DFT results

DD-RSH-CAM gives chalcopyrite ZnSiSb2 a calculated band gap of 1.07 eV.

HSE06 gives TaRu2Al [I-4m2] a calculated band gap of 0.00 eV.

r2SCAN gives CsCl-type RhAl (+2% isotropic strain within the (111) plane) a calculated band gap of 0.00 eV.

r2SCAN+D3(BJ) gives Ba2Sc2O5 [C2/m] a calculated band gap of 4.15 eV.

rVV10 gives ZnTi5 [P-6m2] a calculated band gap of 0.00 eV.

LAK gives BaIrRhC2 [I-4m2] (on the lattice of BaIrRhB2) a calculated band gap of 0.00 eV.

HSE06 gives Zr2C [P-3m1] (lattice parameters set to Nb2C values) a calculated band gap of 0.00 eV.

GAM predicts that PdNi2Ge4 [R-3m] (+4.5% isotropic strain within the (0001) plane) has a calculated band gap of 0.00 eV.

r2SCAN+SOC gives In3AlBi4 [R3m] (lattice parameters set to In3AlSb4 values) a calculated band gap of 0.00 eV.

optPBE-vdW predicts that NiPd3Co4 [C222] has a calculated band gap of 0.00 eV.

GW (G₀W₀@HSE06) gives La2Br4ICl [Amm2] a calculated band gap of 4.45 eV.

MS2 predicts that MgCdZn4Te6 [P3m1] has a calculated band gap of 1.22 eV.

PBEsol+D3(BJ)-ATM gives MgHfIrAl [F-43m] a calculated band gap of 1.09 eV.

HSE06 predicts that K2Li2ThS4 [C2/m] has a calculated band gap of 3.50 eV.

HSE06 gives B2PAs [Pmc21] (-1.2% isotropic strain within the (001) plane) a calculated band gap of 1.54 eV.

DD-RSH-CAM predicts that SbF3 [Ama2] (pressurized to 0.5 GPa) has a calculated band gap of 7.48 eV. Measurements on SbF3 (Ama2) at ambient pressure find an optical gap of 4.3 eV (UV-vis-NIR absorption edge).